DFT results

formula  symmetry  case  method  remark  calculated energy band gap [eV]  experiment
rhombohedral PbBaSe$_2$  R$\bar{3}$m  -  r2SCAN meta-GGA  -  2.0  -
In4AlGaP4Sb2  P1, no. 1  -  DD-r²SCANH  -  1.0  -
MgCdTe2  R3m  -  HSE06 hybrid DFT  -  2.2  -
tetragonal NaCl$_2$F  P4/mmm  -  DD-r²SCANH  -  5.0  -
rhombohedral Sn$_2$GeSi$_5$  R3m  -  r2SCAN meta-GGA  -  0.2  -
rhombohedral Sn$_2$RbCsO$_3$  R$\bar{3}$m  (10$\bar{1}$0)-plane biaxial strain: -2.4%  r2SCAN meta-GGA  -  1.3  -
CuPt-ordered AlGaAs$_2$  R3m  -  HSE06 hybrid DFT  -  0.8  -
tetragonal BiTi$_2$  I4/mmm  (100)-plane biaxial strain: +1%  HISS  -  0.0  -
monoclinic AlGa$_2$InP$_2$As$_2$  Cm  -  DSH  -  1.9  -
B1 MgSe  -  under uniaxial strain of -0.75% in the [111] direction  PBEsol+D3  -  1.8  unstrained MgSe (zinc blende, F-43m): band gap 4.05 eV (300 K)
monoclinic TiZrPb$_2$O$_6$  Cm  (010)-plane biaxial strain: -3%  r2SCAN meta-GGA  -  2.8  -
rhombohedral Mg$_4$Te$_5$O$_3$  R3  -  rMS-RPBEl  -  0.4  -
Rb2SiP2  Ibam  -  r²SCAN0  -  2.8  -
NaMgLaAg  F-43m  -  WC  -  0.0  -
monoclinic ZnPdMgBa  Cm  -  AM05  -  0.0  -
hexagonal Ga$_2$C  P6$_3$/mmc  -  r²SCAN+SOC  -  0.0  -
triclinic V$_2$Ni$_3$O$_8$  P$\bar{1}$  -  r2SCAN meta-GGA  -  1.0  V2Ni3O8 (Kagome staircase, commensurate antiferromagnetic state, Cmce): band gap 2.35 eV (single crystal, 1.6 K, optical absorption)
cubic Zn$_2$CuSc  Fm$\bar{3}$m  -  HSE06 hybrid DFT  -  0.0  -
Rb2NaAlF6  Fm-3m  on the lattice of K2NaAlF6  HSE06@PBE  -  10.0  -
W4Ru  I4/mmm  -  HSE06 hybrid DFT  -  0.0  -
trigonal Pd$_2$LaBaP$_2$  P$\bar{3}$m1  under 1.5 GPa pressure  DFT (PBEsol)  -  0.0  -
trigonal HgGeS  P3m1  +2.4% biaxial strain in (0001), no Poisson relaxation  DFT-LDA  doubtful: it relaxed to a cell whose proportions differ from the given one's by over 8%  0.0  -
orthorhombic PbAuCsTe$_2$  Cmme  -  sX-LDA  -  0.8  -
AgCu4Al3  P3m1  -  AM05  -  0.0  -